First-principles data

r2SCAN+rVV10 gives the (010) Bi2TiO5 surface in #36 a γ_surf of 0.89 J/m^2.
r2SCAN gives Mg2Ir5SiB2 in #127 an atomic volume of 12.6 Å3/atom. Measurements on it find a volume of 12.56 Å³/atom (diffraction).
r2SCAN predicts that Zr4Ni3As8 in #115 has a formation enthalpy of -0.84 eV per atom.
r2SCAN+rVV10 predicts that EuNi4As2 in #136 has an atomic volume of 14.1 Å3/atom.
HSE06 gives ZnO a formation enthalpy of -1.54 eV per atom. In experiments on ZnO (P63mc), the formation enthalpy is -350.5 kJ/mol, or -1.816 eV/atom (wurtzite, 298.15 K).
r2SCAN gives Fe6Ge2B in #189 a bulk modulus of 180 GPa.
r2SCAN predicts that Sm5Ir3 in #130 has a formation enthalpy of -0.78 eV per atom.
r2SCAN+rVV10 predicts that ordered Mg0.5Hg0.5Se in #31 has a ρ of 5.79 g/cm3, an E_hull (compound itself excluded from the hull) of 35 meV per atom and a cohesive energy per atom of 2.82 eV per atom.
r2SCAN predicts that La4Al3O10 in #139 has an atomic volume of 11.7 Å3/atom.
r2SCAN+rVV10 predicts that DySbTe2Se in #160 has an atomic volume of 31.4 Å3/atom.
r2SCAN gives the (112) LuPdGa2 surface in #63 an electron work function of 4.13 eV.
r2SCAN+U gives SrNi2(AsO4)2 in I41cd a ρ of 5.27 g/cm3 and an E_hull (compound itself excluded from the hull) of -19 meV per atom.
r2SCAN predicts that the (110) NiGaSi surface in #216 (ISPIN = 1) has an electron work function of 4.84 eV.
r2SCAN+rVV10 gives the (110) surface of La3MgO in Pm-3m a γ_surf of 1.24 J/m^2.
LDA gives ThWSi2 in Pnma a formation enthalpy of -0.51 eV per atom.
r2SCANh gives alpha-SrSiO3 in C2/c a calculated bandgap of 6.21 eV.
r2SCAN+rVV10 predicts that GaN has a net magnetization of 0.00 μB per atom.
r2SCAN+rVV10 gives Ti2In2N in R-3m a bulk modulus of 119 GPa.
PBEsol gives the (111) surface of CuPSe in Pnma a γ_surf of 0.50 J/m^2.
r2SCAN gives CoSi15(CN2)8N16 in #1 a shear modulus of 36 GPa and a Young's modulus (Y) of 95 GPa.
r2SCAN predicts that the (210) cubic perovskite SrFeO3 surface has an electron work function of 4.15 eV.
r2SCAN predicts that CaYCuSe3 in #63 has a ρ of 5.11 g/cm3, an E_hull (compound itself excluded from the hull) of -6 meV per atom and a cohesive energy per atom of 4.69 eV per atom.
r2SCAN predicts that Gd3(BO3)2(OH)3 in #9 has a formation enthalpy of -2.78 eV per atom.
r2SCAN predicts that CoNi3Si4 in #6 has a formation enthalpy of -0.47 eV per atom.